First-principles data

[PBEsol+DMFT at 600 K with a fixed double counting, paramagnetic] CoFeSe4 [P21/c], double counting: fixed, kelvin: 600: paramagnet's gap by DMFT = 0.0 eV, mass enhancement by DMFT = 2.1, electronic heat capacity coefficient γ by DMFT, per formula unit = 26.0 mJ/(mol K²), paramagnet's largest lasting local moment along one axis by DMFT = 0.8 μB, largest instantaneous local moment along one axis by DMFT = 1.60 μB
[PBEsol+DMFT at 1200 K, paramagnetic] cobalt(II) aluminate [Fd-3m], double counting: following, kelvin: 1200: paramagnet's gap by DMFT = 5.8 eV, paramagnet's largest lasting local moment along one axis by DMFT = 2.9 μB, largest instantaneous local moment along one axis by DMFT = 2.89 μB; vs observed: CoAl2O4 (Fd-3m): band gap 3.9 eV (powder, nanostructure, diffuse reflectance)
[PBEsol+DMFT at 600 K with a fixed double counting, paramagnetic] LiV2S4 [Pnnm], double counting: fixed, kelvin: 600: paramagnet's gap by DMFT = 0.0 eV, mass enhancement by DMFT = 1.5, electronic heat capacity coefficient γ by DMFT, per formula unit = 13.0 mJ/(mol K²), paramagnet's largest lasting local moment along one axis by DMFT = 0.4 μB, largest instantaneous local moment along one axis by DMFT = 1.85 μB
[PBEsol+DMFT at 600 K with a fixed double counting, paramagnetic] B2 iron rhodium, double counting: fixed, kelvin: 600: paramagnet's gap by DMFT = 0.0 eV, paramagnet's largest lasting local moment along one axis by DMFT = 2.8 μB, largest instantaneous local moment along one axis by DMFT = 2.98 μB
[PBEsol+DMFT at 600 K with U = 12 eV, paramagnetic] O1-CoO2 [P-3m1], u: 12.0, double counting: following, kelvin: 600: paramagnet's gap by DMFT = 0.0 eV, mass enhancement by DMFT = 2.3, electronic heat capacity coefficient γ by DMFT, per formula unit = 20.6 mJ/(mol K²), paramagnet's largest lasting local moment along one axis by DMFT = 0.8 μB, largest instantaneous local moment along one axis by DMFT = 1.60 μB
[PBEsol+DMFT at 600 K with a fixed double counting, paramagnetic] ZrCoP [Pnma], double counting: fixed, kelvin: 600: paramagnet's gap by DMFT = 0.0 eV, mass enhancement by DMFT = 1.2, electronic heat capacity coefficient γ by DMFT, per formula unit = 0.90 mJ/(mol K²), paramagnet's largest lasting local moment along one axis by DMFT = 0.1 μB, largest instantaneous local moment along one axis by DMFT = 1.39 μB
[PBEsol+DMFT at 600 K with a fixed double counting, paramagnetic] HfCo3Be2 [P6/mmm]: paramagnet's gap by DMFT = 0.0 eV, mass enhancement by DMFT = 1.5, electronic heat capacity coefficient γ by DMFT, per formula unit = 23.6 mJ/(mol K²), largest instantaneous local moment along one axis by DMFT = 1.40 μB, paramagnet's largest lasting local moment along one axis by DMFT = 0.3 μB
[PBEsol+DMFT at 1200 K with a fixed double counting, paramagnetic] Fe7As [I4/mmm], double counting: fixed, kelvin: 1200: paramagnet's gap by DMFT = 0.0 eV, paramagnet's largest lasting local moment along one axis by DMFT = 2.4 μB, largest instantaneous local moment along one axis by DMFT = 2.68 μB